Within DFT-r2SCAN, Pd4AgAu3 (#139) is found to have a formation energy of -0.10 eV per atom.
Within DFT-r2SCAN, scandium disilicate (#14) is found to have a formation energy of -3.38 eV per atom.
Within DFT-r2SCAN, double perovskite La2MgGeO6 is found to have a formation energy of -3.12 eV per atom.
Within DFT-r2SCAN, lutetium oxide (#62) is found to have a formation energy of -3.75 eV per atom. In experiments on Lu2O3 (Ia-3), the formation enthalpy is -1878 kJ/mol, or -3.893 eV/atom (powder, 298 K, combustion calorimetry).
Within DFT-r2SCAN, In3Se2S2 (#12) is found to have a formation energy of -0.68 eV per atom.
Within r²SCAN+rVV10, CsErZnTe3 (Cmcm) is found to have a formation energy of -1.29 eV per atom.
Within DFT-r2SCAN, tungsten(II) chloride (#64) is found to have a formation energy of -0.93 eV per atom. Measurements on WCl2 (Cmce) find a formation enthalpy of -257.3 kJ/mol (298 K).
Within DFT-r2SCAN, Ca2Cu2HfS5 (C2/m) is found to have a formation energy of -1.58 eV per atom.
Within DFT-r2SCAN, Ir7WN16 (#1) is found to have a formation energy of 0.31 eV per atom.
ZrFe6Ga6 (Immm) was studied in DFT-r2SCAN, where its formation energy equals -0.27 eV per atom.
SrCuSb2 (#62) was studied in DFT-r2SCAN, where its formation energy equals -0.60 eV per atom.
CuHg2GaSe4 (#82) was studied in r²SCAN+rVV10, where its formation energy equals -0.40 eV per atom.
Within DFT-r2SCAN, Ca2Rh3 (#64) is found to have a formation energy of -0.36 eV per atom.
NdNi4Cu (#65) was studied in DFT-r2SCAN, where its formation energy equals -0.22 eV per atom.
LiBaYO3 (Cmcm) was studied in r²SCAN+rVV10, where its formation energy equals -3.12 eV per atom.
dolomite-type SrSn(BO3)2 (#148) was studied in DFT-r2SCAN, where its formation energy equals -2.62 eV per atom.